HSE06 run on Au2CuSn4 in C2/m finished: electronic DOS in a window of about ±0.4 eV centered on the Fermi energy = 0.316 states/eV per atom
HSE06 run on Mo3Cr4 in I4/mmm, (110) surface, 10.5 Å film finished: electronic DOS in a window of about ±0.2 eV centered on the Fermi energy = 0.542 states/eV per atom
PET-OMat-S (machine-learned potential) run on PtPdCu2 in Fm-3m finished: bulk modulus = 166 GPa
HSE06 run on Ta5W in P4/mmm, (110) surface, 6.9 Å film finished: electronic DOS in a window of about ±0.2 eV centered on the Fermi energy = 0.909 states/eV per atom
PBEsol+DMFT run on Sc2CoAs in Amm2, (110) surface, 7.8 Å film finished: largest paramagnetic-state d-shell local moment at long times = 0.225 Bohr magnetons, max. d-shell μ_inst = 1.430 Bohr magnetons
r²SCAN run on La2Hf2O5Se2 in I4/mmm finished: V/N = 18.6 Å³/atom
r²SCAN run on VMo4 in C2/m, (001) surface, 8.0 Å film finished: surface energy γ = 3.39 J/m²
MACE-MPA-0 (machine-learned potential) run on Cr2ZnC in R-3m, (11-20) surface, 7.0 Å film finished: surface energy γ = 2.31 J/m²
HISS run on Pt3Cu4 in R3m finished: electronic DOS in a window of about ±0.2 eV centered on the Fermi energy = 0.296 states/eV per atom
BEEF-vdW run on Ti5Ta3N4 in P4mm, Zr substituting for Ti (site 1 of 5), 1 in 20 finished: electronic DOS in a window of about ±0.4 eV centered on the Fermi energy = 0.736 states/eV per atom
r²SCAN+rVV10 run on SnPtO4 in C2/m, 2D sheet, 1 layer (remark: doubtful) finished: directional harmonic mean hole mass ⟨1/mh*⟩⁻¹ = 1.607 mₑ
LAK run on InAl3P3As in Pmm2, C substituting for P (site 3 of 3), 1 in 12 (remark: doubtful: it includes the strain energy of another functional's geometry) finished: substitutional energy = 3.19 eV
PBEsol run on ScTaCr4 in F-43m, Mo incorporated on the Ta sublattice (Mo(Ta)), 12.5% Mo finished: electronic DOS in a window of about ±0.4 eV centered on the Fermi energy = 0.649 states/eV per atom
HSE06 run on zircon-type YVO4, Pt incorporated on the vanadium sublattice (Pt(V)), 16.7% Pt finished: calculated widest DOS gap near the Fermi level EF = 2.018 eV, calculated ε(lowest unoccupied) − ε(highest occupied) = 2.018 eV, net magnetic moment of the simulation cell (spin only) = 1 Bohr magnetons, maximum spin magnetic moment on a single atom = 0.451 Bohr magnetons [observed: undoped YVO4 (zircon, I41/amd): band gap 3.8 eV (single crystal, optical absorption and reflectance)]
N12 run on Ni7Ge2Si in I4/mmm, (100) surface, 7.2 Å film finished: vacuum work function = 4.27 eV
PBEsol run on Ba2SrV2O8 in R-3m, neutral native Sr interstitial (Sr(i)), 26-atom cell, from the pure elements finished: ΔEf = 5.15 eV